| formula | space group | case | lab value | theory | remark | result |
|---|---|---|---|---|---|---|
| RhVZn | #129 | (001)-plane biaxial strain: -2% | - | PBEsol | doubtful: the average over energy may be far from the value at the Fermi level itself, and can even change the other way | DOS within ~0.2 eV of EF 0.656 states/eV per atom |
| Al2PtRh | #225 | - | - | WC | - | DOS within ~0.2 eV of EF 0.636 states/eV per atom; average Fermi velocity 4.891 10⁵ m/s |
| Zr2Ag3 | P4/nmm | -2% biaxial strain in the (100) plane | - | LDA | - | DOS within ~0.2 eV of EF 0.603 states/eV per atom |
| RuTi2 | #164 | - | - | HSE06 | - | DOS within ~0.2 eV of EF 0.427 states/eV per atom; near-EF spin polarization 14.68 %; maximum spin magnetic moment on a single atom 1.444 Bohr magnetons |
| Ir5Ni | #187 | in the NiCu5 lattice | - | PBEsol+SOC | - | DOS within ~0.2 eV of EF 0.956 states/eV per atom |
| Y2Ru2Zn | Immm | - | - | PBEsol | - | DOS within ~0.2 eV of EF 0.848 states/eV per atom |
| fct FePt | - | - | ordered moment = 2.8 μB (for Fe, by neutron diffraction, on a bulk sample) | r2SCAN | - | DOS within ~0.2 eV of EF 0.615 states/eV per atom; average Fermi velocity 5.341 10⁵ m/s; near-EF spin polarization -54.54 %; maximum spin magnetic moment on a single atom 3.225 Bohr magnetons |
| Bi2GaIn | #25 | - | - | TASK | - | DOS within ~0.2 eV of EF 0.394 states/eV per atom |
| hcp Hf | #194 | (10-10)-plane biaxial strain: -0.5% | - | PBEsol | - | DOS within ~0.2 eV of EF 0.805 states/eV per atom; average Fermi velocity 3.931 10⁵ m/s; free-carrier plasma energy averaged over all directions 4.240 eV; direction-averaged ρλ 13.84 10⁻¹⁶ Ω m²; strain energy per atom 0.823 meV per atom; mean biaxial stress (tension positive) -1.169 GPa |
| GaS4Sb3Te2 | #8 | - | - | HISS | - | DOS within ~0.2 eV of EF 0.217 states/eV per atom |
| Nb2RhV | #123 | (001) biaxial strain, ε∥ = +4.5%, ε⊥ = 0 | - | r2SCAN | - | DOS within ~0.2 eV of EF 0.921 states/eV per atom; average Fermi velocity 3.004 10⁵ m/s; strain energy per atom 84.76 meV per atom; mean biaxial stress (tension positive) 17.32 GPa |
| diamond-cubic Ge | Fd-3m | at 3 GPa | - | GFN1-xTB (tight binding) | - | DOS within ~0.2 eV of EF 0.032 states/eV per atom |